At the EAM (force field) level, tetragonal Al5CuMoW (No. 123) shows a lowest optical phonon frequency at Γ (imaginary shown as negative) of 78.60 1/cm.
According to PBE, orthorhombic Au2SnTe3 (No. 44) has a volume per atom of 34.7 Å³ per atom.
At the PBEsol level, hübnerite (manganese(II) tungstate) ((100) plane strained biaxially by +3%) shows a harmonic mean of the directional hole effective masses of 0.987 mₑ, a maximum local spin moment of 4.257 Bohr magnetons, a strain energy of 13.29 meV per atom and an avg. in-plane stress (+ = tension) of 6.420 GPa. As measured, MnWO4 (P2/c) has an ordered moment of 4.6 μB (for Mn, at a low temperature, by neutron powder diffraction, on a polycrystal).
At the PBEsol level, orthorhombic Ba2CaO9Ti3 (No. 65) ([001]–[100] shear strain: +1.2%) shows a ⟨dNN⟩ of 2.113 angstrom, a d_min(Ti–first shell) of 1.942 angstrom and a longest Ti–X distance (X = first-shell neighbor) of 1.998 angstrom.
At the HSE06 level, pyrochlore Mn2O7Y2 (spins antiparallel between neighbouring (001) planes) shows a net spin moment of 0.00 Bohr magnetons per atom. In the lab, Mn2O7Y2 (Fd-3m) shows a saturation moment per atom of 0.4818 μB (powder, 5 K, magnetization versus field).
At the r2SCAN+D3(BJ) level, orthorhombic silicon carbide (No. 51) (remark: doubtful: it includes the strain energy of another functional's geometry) shows a ΔEf of 0.53 eV per atom. Experimentally, SiC (cubic, beta, F-43m) has a formation enthalpy of -65.3 kJ/mol (298.15 K).
At the LDA+U level, tetragonal CuMgO2 (No. 99) shows an electronic DOS in a window of about ±0.2 eV centered on the Fermi energy of 0.169 states/eV per atom and an average electron speed at the Fermi level of 6.790 10⁵ m/s.
At the WC level, cubic GeNiSi (No. 216) (lattice fixed to that of CoNiSi) shows an electronic DOS in a window of about ±0.2 eV centered on the Fermi energy of 0.284 states/eV per atom, an average electron speed at the Fermi level of 7.200 10⁵ m/s and a maximum local spin moment of 0.000 Bohr magnetons.
At the r2SCAN level, orthorhombic AuCu3Sn4 (No. 51) ((001) plane strained biaxially by -2%) shows an electronic DOS in a window of about ±0.4 eV centered on the Fermi energy of 0.316 states/eV per atom, a strain energy of 6.901 meV per atom and an avg. in-plane stress (+ = tension) of -2.373 GPa.
According to PW91, rhombohedral AuBiSeTe (No. 160) has an electronic DOS in a window of about ±0.2 eV centered on the Fermi energy of 0.285 states/eV per atom and an average electron speed at the Fermi level of 6.660 10⁵ m/s.
At the PET-OMat-S (machine-learned potential) level, trigonal ordered In0.5Ga0.5P (No. 156) shows a lowest optical phonon frequency at Γ (imaginary shown as negative) of 59.93 1/cm.
According to PBE+U, orthorhombic Eu2P2Zn (No. 36) has a volume per atom of 24.6 Å³ per atom. Experiment gives Eu2P2Zn (Cmc21) a volume of 24.29 Å³/atom (200 K, diffraction).
At the PBE level, monoclinic EuGa2S2Se2 (No. 6) shows a unit-cell parameter a of 6.117 angstrom, a length of lattice vector b of 10.70 angstrom, a c of 6.207 angstrom, a density of 4.819 g/cm3, a ⟨dNN⟩ of 2.466 angstrom and a β angle of the conventional unit cell of 119.4 degrees.
According to LDA, AgNiPCl (R3m) (remark: doubtful: the average over energy may be far from the value at the Fermi level itself, and can even change the other way) has an electronic DOS in a window of about ±0.2 eV centered on the Fermi energy of 0.614 states/eV per atom.
According to PBE+D3(BJ), trigonal zirconium diselenide (No. 164) (uniaxial strain ε = -3% along [11-20]) has a lowest optical phonon frequency at Γ (imaginary shown as negative) of 111.0 1/cm.
At the PBEsol level, LaSnAlTiO6 (F-43m) (remark: doubtful) shows a harmonic mean of the directional hole effective masses of 0.833 mₑ.